Computed values

trigonal Bi2Te (P-3m1), biaxially strained by +1.5% in the (0001) plane
functional: PBE+D3
remark: doubtful
N(E) within ~0.4 eV of E_F: 0.577 states/eV per atom

trigonal HgZn2SeTe2 (P3m1), biaxially strained by -2.4% in the (0001) plane
functional: PET-OMat-S (machine-learned potential)
lowest zone-center optical phonon frequency (negative if imaginary): 21.18 1/cm

cubic WCo2Al (Fm-3m), alternating spin-up and spin-down (110) planes
functional: DFT-PBE
V/N: 12.7 Å3/atom

rhombohedral MgPbCSe (R3m)
functional: MACE-MPA-0 (machine-learned potential)
formation energy per atom: 0.50 eV/atom

monoclinic MgAlSe2I (P2/m), +1.8% [001]/[010] shear strain
functional: DFT-PBEsol
remark: without LO-TO splitting
highest Γ-point phonon frequency: 377 1/cm

rutile SnO2 (P4_2/mnm)
functional: CHGNet 0.3.0 (machine-learned potential)
V/N: 12.6 Å3/atom
observed: volume = 11.92 Å³/atom (diffraction)

monoclinic GeSi2N4 (Pm), +1% strain applied along the [010] axis
functional: DFT-PBE
a-axis lattice constant: 7.769 Å
b-axis lattice constant: 3.014 Å
unit-cell parameter c: 7.801 Å
calculated density: 3.867 g/cc
mean distance to the closest neighbouring atom: 1.759 Å
minimum first-shell distance around Ge: 1.826 Å

tetragonal PbSrTi2O6 (P4/mmm)
functional: DFT-PBE
calculated direct band gap: 1.990 eV

orthorhombic TiMoSi2 (Pmm2)
functional: DFT (r2SCAN)
formation energy per atom: -0.36 eV/atom

NbTiO4 (Pmn21), on the lattice of NbWO4
functional: r²SCAN+rVV10
N(E) within ~0.4 eV of E_F: 0.219 states/eV per atom

Mg4CdZnO6 (P2/m)
functional: DFT-PBEsol
conduction-band effective mass: 0.30 m0

PdCu3InBi (P-6m2), at 8 GPa
functional: DFT-PBEsol
remark: doubtful
N(E) within ~0.2 eV of E_F: 0.314 states/eV per atom

cubic PdCd3 (Pm-3m), -3% strain applied along the [001] axis
functional: PET-OMAD-S (machine-learned potential)
remark: without LO-TO splitting
highest Γ-point phonon frequency: 169 1/cm

orthorhombic LaAu (Cmcm)
functional: DFT (r2SCAN)
N(E) within ~0.2 eV of E_F: 0.667 states/eV per atom
mean carrier speed at the Fermi energy: 4.782 10⁵ m/s
melting point: 1295 K
observed: melting point = 1598 K

Na3BrI2 (P-3m1), +2% biaxial strain in the (0001) plane
functional: GW (G0W0 from PBE)
calculated direct band gap: 5.342 eV

rhombohedral Ge3Sn (R3m)
functional: SevenNet-0 (machine-learned potential)
V/N: 26.9 Å3/atom